Computed values

| formula | space group | measured | method | result |
|---|---|---|---|---|
| Ni20Si3B6 | Fm-3m | - | r2SCAN | magnetization M 0.00 μB/atom |
| CoZn2O3 | Cmc21, #36 | - | r2SCAN | formation energy from the elements -1.44 eV atom⁻¹ |
| PdFe3 | R-3m, #166 | PdFe3 (Pm-3m): volume 13.91 Å³/atom (diffraction) | r2SCAN | V/N 12.9 Å^3/atom |
| NiGeP2 | Immm | - | PBE | formation energy from the elements -0.19 eV atom⁻¹ |
| Mn2F5 | P4/n | - | r2SCAN+U | magnetization M 0.00 μB/atom |
| Sc5Nb5Si8 | P-1 | - | PBE | formation energy from the elements -0.81 eV atom⁻¹ |
| Al3CrO6 | Cmc21 | - | r2SCAN+U | V/N 9.3 Å^3/atom |
| TcVBr6 | P42/m, #84 | - | r2SCAN+U+rVV10 | maximum local magnetic moment 2.32 μ_B; magnetisation μ_0M 0.00 T; lowest energy among non-FM spin configurations, referenced to FM -160 meV per magnetic atom |
| rock-salt strontium sulphide | - | bulk modulus 58 GPa (powder) | HSE06 | Heyd–Scuseria–Ernzerhof (HSE06) bulk modulus B 52 GPa; shear modulus (HSE06) 35 GPa; Young's modulus calculated with HSE06 85 GPa |
| cesium lead tribromide | P63mc, #186 | CsPbBr3 (Pnma): volume 39.66 Å³/atom (293 K, diffraction) | HSEsol | V/N 40.7 Å^3/atom |
| FeCo2NiSe4 | I-42m, #121 | - | r2SCAN | V/N 20.5 Å^3/atom |
| LiNbO3-type ZnTiO3 | R3c | ZnTiO3 (R-3): band gap 3.1 eV | PBE | calculated smallest direct band-gap energy E_g,dir 3.01 eV |